Crystal & Space group & Case & Theory & Remark & Electron affinity [eV] & measured \\
\hline
rutile GeO$_{2}$ (100) surface & P4$_{2}$/mnm & film 8.8 angstroms in thickness & DFT (LDA) & - & 6.44 & - \\
SnSSe & C2/m & isolated sheet, 1L & DFT-HSE06 & - & 5.13 & - \\
rock-salt PbTe & Fm-3m & (110) surface, 9.1 Å film & revPBE & - & 3.76 & PbTe (Fm-3m): electron affinity = 4.6 eV (photoemission) \\
Al$_{4}$P$_{3}$As (11-20) surface & R3m & film 7.8 angstroms in thickness & DFT-PBEsol & - & 4.45 & - \\
Cs$_{2}$SiF$_{6}$ (110) surface & Fm-3m & film 6.3 angstroms in thickness & DFT-r2SCAN & - & 0.71 & - \\
monoclinic Cu$_{2}$SnS$_{3}$ (010) surface & - & film 17.1 angstroms in thickness & SCAN & - & 4.93 & - \\
akimotoite (MgSiO$_{3}$) & R-3 & (0001) face, film 9.1 angstroms in thickness & DFT-PBEsol & - & 1.12 & - \\
Cs$_{3}$BrI$_{2}$ (100) surface & Cmmm & film 6.3 angstroms in thickness & PBE0@PBE & - & 0.91 & - \\
Ge2N2O & Cmc21 & (010) surface, 8.7 Å film & HSE06@PBE & - & 4.39 & - \\
HfZrS$_{4}$ & - & isolated sheet & DFT-PBEsol & - & 5.32 & - \\
rock-salt NaCl (110) surface & Fm-3m & film 15.8 angstroms in thickness & HSEsol & - & 1.61 & NaCl (rock salt, Fm-3m): electron affinity = 0.5 eV (single crystal, from lowering of Na work function at Na colloids in NaCl, photoconductivity versus photoemission threshold) \\
W$_{2}$Mo$_{2}$S$_{5}$Se$_{3}$ & - & isolated sheet & DFT-r2SCAN & doubtful & 3.80 & - \\
1T-GeI$_{2}$ & - & isolated sheet, 4L & DFT (LDA) & - & 4.20 & - \\
cubic CdS (110) surface & F-43m & film 8.4 angstroms in thickness & HSE06@PBE & - & 4.19 & CdS (P63mc): electron affinity = 4.5 eV (approximate value) \\
rhombohedral LaAlO$_{3}$ (11-20) surface & - & film 8.0 angstroms in thickness & DFT-r2SCAN & - & 2.05 & - \\
Sn$_{2}$SiGe$_{3}$ (11-20) surface & P3m1 & 4.2 Å thick hydrogen-passivated film & DFT-PBEsol & - & 3.23 & - \\